compound  symmetry  functional  remark  result  observed
monoclinic Li₂SO₄·H₂O  P2₁  optB86b-vdW  -  cell parameter a 5.466 Å; lattice constant b 4.819 Å; unit-cell edge length c 8.153 Å; beta 107.04 °  a = 5.455, b = 4.869, c = 8.176 Å (diffraction, on the paper's own axes)
corundum-type Mg₄Ta₂O₉  -  r2SCAN meta-GGA  the highest of several in any direction  longitudinal optical phonon frequency at the Γ point 817 cm-1  -